DFT results

KBa2Nb4O12 in I4/mmm; r²SCAN; formation energy per atom: -3.01 eV/atom
Ta2NbRh in Fm-3m; r²SCAN; shear elastic modulus: 98 GPa; modulus of elasticity in tension: 257 GPa
manganous chloride in Fd-3m; r2SCAN+U+rVV10; shear elastic modulus: 15 GPa; modulus of elasticity in tension: 37 GPa
Sr5Bi2O2 in P4/mmm, temperature: 300; HSE; c-axis lattice thermal conductivity at room temperature from the Boltzmann transport equation with HSE06: 1.79 W/(m K)
Ti8N7 in P4_332; r²SCAN; shear elastic modulus: 170 GPa; modulus of elasticity in tension: 416 GPa
BeB2O4 in R-3, temperature: 300; Boltzmann equation in the hybrid HSE06; directionally averaged HSE06 κ_L at room temperature: 100.1 W/(m K); lattice thermal conductivity along the least conductive direction at room temperature (BTE, HSE06): 83.62 W/(m K); anisotropy factor κ_lat(max)/κ_lat(min) at room temperature from the BTE with the HSE06 hybrid functional: 1.59; HSE06-BTE average phonon linewidth normalized by frequency at room temperature: 0.21 %; κ_C/(κ_P + κ_C) at room temperature (phonon BTE, HSE06): 1.15 %
H8SiBC4N in P-1; r2SCAN+D4; atomic volume: 9.7 Å^3/atom
Nb2OF4 in Im-3m; r²SCAN; shear elastic modulus: 37 GPa; modulus of elasticity in tension: 101 GPa
ordered InAs0.5P0.5 in Pmn2_1; HSE; calculated bandgap energy: 0.80 eV
RhBe2Al in Fm-3m; r²SCAN; calculated bandgap energy: 0.00 eV
Li2IrSi3 in P6_3/mmc; r2SCAN+rVV10; atomic volume: 14.0 Å^3/atom
AuGa(110) slab in Pnma; r2SCAN+rVV10; surface energy σ: 1.11 J/m²
LiTa2Co2CuAl2 in R3m; r²SCAN; formation energy per atom: -0.27 eV/atom
ZnNi3F8 in R-3; r2SCAN+U (remark: the magnetic order is undecided); magnetic moment: 0.17 Bohr magnetons per atom
Tl2Ca2Pb2Mg3Ge4Se16 in I-42d, temperature: 300; r²SCAN; lattice thermal conductivity along the most conductive direction at room temperature (BTE, r2SCAN): 0.33 W/(m K); isotopically pure average lattice thermal conductivity at room temperature (r2SCAN, BTE): 0.32 W/(m K); fractional four-phonon contribution to the inverse lifetime of heat-carrying phonons at room temperature from Boltzmann transport theory at the r2SCAN level: 17.0 %; phonon mean free path at which the normalized cumulative κ_L reaches 0.5 (BTE with r2SCAN, T = 300 K): 19.1 nm; aa component of the lattice thermal conductivity tensor at room temperature (BTE with r2SCAN force constants): 0.33 W/(m K); BTE-calculated b-direction phonon thermal conductivity κ_ph at room temperature in r2SCAN: 0.33 W/(m K)
Hf2TiNb3O9N3(100) slab in P2_1; r²SCAN; surface energy σ: 1.39 J/m²
Y4NiRh3BiTe3 in R3m; r2SCAN+rVV10; crystallographic density D_x: 8.07 g/cm^3; decomposition energy (negative if stable): 17 meV per atom; cohesive energy of the solid: 5.26 eV/atom
LaZn2Al2 in I4/mmm, treated as non-magnetic; r²SCAN; atomic volume: 20.1 Å^3/atom; vs experiment: LaZn2Al2 (I4/mmm): volume 20.29 Å³/atom (diffraction)
SrSb2Te4 in R-3m; HSE; calculated bandgap energy: 0.79 eV
CuAu2TaTe4 in P-42c; r²SCAN; magnetic moment: 0.00 Bohr magnetons per atom
TmAgTe2 in P3m1; r2SCAN+rVV10 (remark: 4f moments left out); magnetic moment: 0.00 Bohr magnetons per atom
HfTi2N2 in Immm; derived from Eliashberg theory (on r2SCAN's linear response, with PBEsol's spin-orbit correction); pair-breaking current density in the absence of defects: 2 MA/cm²
SmReCo in Imma; r²SCAN (remark: 4f moments left out); maximum local magnetic moment: 1.64 Bohr magnetons; μ_0M_s: 0.00 T; absolute value of the spin polarization at E_F: 0.00 %; magnetic energy difference ΔE = E_other − E_FM (lowest-energy other order): -8 meV per magnetic atom
TaO(AsO4) in Cmc2_1; r²SCAN; formation energy per atom: -2.23 eV/atom